At the r2SCAN+U level, cesium iron(III) diphosphate (CsFeP₂O₇) in P2₁/c shows a maximum local moment m_max of 4.09 Bohr magnetons, a net magnetization of 0.00 T and a magnetic energy difference ΔE = E_other − E_FM (lowest-energy other order) of -13 meV per magnetic atom.
At the r2SCAN meta-GGA level, NbSnCaN₃ in Pbcn (ISPIN = 1) shows a V/N of 16 Å³ per atom.
According to r2SCAN meta-GGA, Mn₂ThB₂ in I4/mmm has a V/N of 14 Å³ per atom.
At the r2SCAN+rVV10 level, Mn₃ScP₃ in Cmc2₁ shows a V/N of 17 Å³ per atom.
According to r2SCAN meta-GGA, ZnSrS₂ in P6₃mc has a V/N of 24 Å³ per atom.
According to r2SCAN meta-GGA, CuAl2-type dimanganese boride has a V/N of 9 Å³ per atom. As measured, it has a volume of 9.29 Å³/atom (diffraction).
According to r2SCAN+rVV10, CaCl₂F₈ in P4/mcc has a modulus of rigidity of 18 GPa and a tensile modulus of 42 GPa.
According to r2SCAN+U, Ni3HfO5 in P21/m has a ΔE_f of -2.1 eV/atom.
According to HSE06 hybrid DFT, Cu₃La₂NaO₆ in P4/mmm has a ΔE_f of -1.9 eV/atom.
At the r2SCAN meta-GGA level, RuCrSrBaO₆ in F4̄3m shows a ΔE_f of -2.4 eV/atom.
According to r2SCAN+U, Fe₂Zn₁₁O₁₄ in R3m has a ΔE_f of -1.7 eV/atom.
At the r2SCAN meta-GGA level, a (101̄) slab of Fe₂GeO₅ in P2/m (remark: may be polar) shows an E_surf of 1.2 J/m².